DFT results

W3TiN4 (space group Pm) by HISS+SOC → calculated band gap 0.00 eV
Bi5SbWO12 (space group P1), +3% (010) biaxial strain by CHGNet 0.3.0 (machine-learned potential) → energy relative to the unstrained cell 7.388 meV/atom, mean in-plane stress, positive in tension 2.571 GPa
Ba3SiS4O (space group R3m) by DFT (PBEsol) → electron effective mass 0.71 m_e
Nb3Co (space group Fm-3m) by mBEEF → density of states within about 0.2 eV of the Fermi level 0.745 states/eV per atom, mean Fermi velocity 3.062 10⁵ m/s
KLiCdO2 (space group P3m1) by DFT (PBEsol) → bulk modulus 64 GPa
LiScAuIn (space group F-43m) by DFT (PBEsol) (remark: without LO-TO splitting) → highest zone-center phonon 348 cm-1
D022 titanium trialuminide by DFT (PBEsol) → elastic Debye temperature 679.9 K [experiment: Debye temperature = 681 K (single crystal, 295 K, from elastic constants, ultrasonic velocities)]
ScZnAlO4 (space group R3m), uniaxially strained by +2.4% along [0001] by r2SCAN meta-GGA → energy relative to the unstrained cell 4.472 meV/atom, uniaxial stress, positive in tension 5.733 GPa
Al3BN2P2 (space group P-4m2) by r2SCAN+rVV10 (remark: doubtful) → hole mass (harmonic mean over directions) 0.433 m_e
TiWGe (space group P4/nmm) by HSE06 hybrid DFT → calculated band gap 0.00 eV
CaMgAu2 (space group P4/mmm) by HISS → lowest optical phonon at the zone centre (negative if imaginary) 59.14 cm⁻¹
Sr4Ir4AlSnSi2 (space group I4mm) by mBEEF → formation energy -0.61 eV/atom
MgTl2SnS4 (space group I-42m) by r2SCAN+rVV10 → volume 24.9 Å³/atom
In4AlP5 (space group I-4m2) by DFT (PBEsol) → hole mass (harmonic mean over directions) 0.175 m_e, shear modulus (Hill average) 34.64 GPa, Young's modulus (Hill average) 89.30 GPa, elastic constant C11 125.0 GPa, elastic constant C12 32.37 GPa
Hf3Sn2S5Se5 (space group P3m1) by HSE06+D3(BJ) → volume 22.7 Å³/atom
Ca3Sr3As4P2 (space group P-62m) by DFT (PBEsol) → elastic constant C44 31.21 GPa, Poisson's ratio (Hill average) 0.252, longitudinal speed of sound in a polycrystal 4.744 km/s, transverse speed of sound in a polycrystal 2.731 km/s, elastic Debye temperature 301.9 K
ScNb2Mn3 (space group P4/mmm) by r2SCAN+SOC → magnetic moment 1.10 μB/atom
Zn2SeTe (space group Pmc21) by DFT (PBEsol) → lowest optical phonon at the zone centre (negative if imaginary) 42.00 cm⁻¹
Zr2InZn (space group P4/mmm) by DFT (PBEsol) → bulk modulus 107 GPa
Sn4Te5Se3 (space group P3m1) by BEEF-vdW → formation energy -0.14 eV/atom
Sn3O4 (tritin tetroxide) (space group P21/c), +1.2% (100) biaxial strain by rVV10 → volume 17.5 Å³/atom
ZrTiN2 (space group P-6m2) by PET-OMat-S (machine-learned potential) → volume 10.9 Å³/atom
Cu2ZnCdV2O8 (space group C2/m) by r2SCAN meta-GGA (remark: without LO-TO splitting) → highest zone-center phonon 842 cm-1
BeZn4S5 (space group I-4m2) by BEEF-vdW → elastic constant C13 57.09 GPa, elastic constant C33 107.8 GPa, elastic constant C44 48.90 GPa, Poisson's ratio (Hill average) 0.281, longitudinal speed of sound in a polycrystal 5.740 km/s, transverse speed of sound in a polycrystal 3.167 km/s